Calculated properties

According to DFT-HSE06, GaTeF (Pnnm) has a theoretical band gap of 2.94 eV. According to DFT-r2SCAN, spinel CdSc2S4 has a mean electron effective mass of 0.33 electron masses. According to r2SCAN+D4 with independent particles and HSE06's gap, PTeBr9 (Ima2) has a spread of the onset of absorption between polarisations of 0.47 eV. At the DFT-r2SCAN level, Pt4Ge3As2Se3 (R3) shows an electronic permittivity of 20.79, a lowest optical vibration of 103 cm⁻¹, a highest vibration at Γ, with the longitudinal shift of 275 cm⁻¹, a mean Born charge of Pt of -2.92 e and a largest principal refractive index of 4.56. At the DFT-r2SCAN level, Cs3LaOBr4 (Cmmm) shows a net magnetic moment of 0.00 μB per atom. At the r2SCAN+rVV10 level, Ba2Cd2As3 (C2/m) shows a hole mass in the heaviest direction of 6.42 mₑ, a holes' distance to the next band at their edge of 0.58 eV, an electrons' least distance to the next band, among the states near their edge of 0.42 eV, a holes' least distance to the next band, among the states near their edge of 0.39 eV, a mean mass of the heavier carrier of 0.42 mₑ and a contrast between the electrons' and the holes' directions of 4.2. According to r2SCAN+rVV10, Rb2AgRhF6 (Fm-3m) has a formation energy of -2.29 eV per atom. According to r2SCAN+U, Li3NbO4 (lithium orthoniobate) (P2/c) (spin-restricted) has a formation energy of -2.70 eV per atom. According to r2SCAN+rVV10, LiBF4 (lithium tetrafluoroborate) (I-4) has a volume of 13.2 Å³ per atom. In the lab, LiBF4 (P3121) shows a volume of 12.67 Å³/atom (200 K, diffraction). At the r2SCAN+rVV10 level, Mg2TiNiH6 (P4/mmm) shows a width of the hyperbolic range of photon energy of 0.67 eV, a chroma C* of 3, a lightness L* of 67, a redness a* of 3, a yellowness b* of 2 and a least plasma energy over polarisations of 0.79 eV. According to r2SCAN+rVV10, ZnBr3Cl (Pmma) (remark: without LO-TO splitting) has a highest zone-center phonon frequency of 254 cm⁻¹. At the DFT-r2SCAN level, AlZr2SiTe2 (P-4m2) shows a phonon-limited resistivity at 300 K along the best direction of 20.16 μΩ cm, a ratio of the highest to the lowest resistivity by direction of 4.45, a phonon-limited resistivity at 77 K by Ziman's formula in r2SCAN of 3.69 μΩ cm, a rise of the phonon-limited resistivity with temperature at 300 K in r2SCAN of 0.38 % per K, a Drude lifetime of the electrons at 300 K in r2SCAN of 19.2 fs and a plasma energy in r2SCAN of 3.06 eV. At the r2SCAN+D4 level, TaIBr3 (Immm) shows a net magnetic moment of 0.00 μB per atom. According to PBEsol, fully quasi-harmonic, ZrOsP (P-62m) has a mean linear thermal expansion at 300 K in the full quasi-harmonic approximation by PBEsol of 10.7 10⁻⁶/K. At the DFT-PBEsol level, Zr3Re2In (P4/mmm) shows a resistivity at 300 K of 27.1 μΩ cm. According to r2SCAN+rVV10, LaPo (P-6m2) has a largest atomic moment of 0.35 μB, a magnetisation of 0.14 T, a size of the spin polarisation at Fermi level of 8 % and a lead of parallel spins over the best other order of 5 meV per magnetic atom. At the PBEsol, from the optical spectrum level, half-Heusler MgPdSb (F-43m) (wavelength: 633, thickness: 10) shows a plasma energy of the free electrons of 6.20 eV. At the r2SCAN+rVV10 level, LaAs2 (lanthanum diarsenide) (Cc) shows a formation energy of -1.25 eV per atom. At the DFT-r2SCAN level, AgBiS2 (silver bismuth sulfide) (C2/c) shows a volume of 23.4 Å³ per atom. Experimentally, AgBiS2 (P-3m1) has a volume of 22.79 Å³/atom (diffraction). According to r2SCAN+rVV10, CsCrBr3 (C2/c) has a mean electron effective mass of 4.04 electron masses. According to DFT-r2SCAN, MoFeP2 (P63/mmc) has a net magnetic moment of 0.00 μB per atom. According to DFT-r2SCAN, Re2TcSi2 (I4/mmm) has a net magnetic moment of 0.00 μB per atom. According to DFT-r2SCAN, NaTaMoO6 (R3) has a net magnetic moment of 0.00 μB per atom. According to DD-r2SCANH with spin-orbit coupling, ThZnPN (P4/nmm) has a theoretical band gap of 1.05 eV.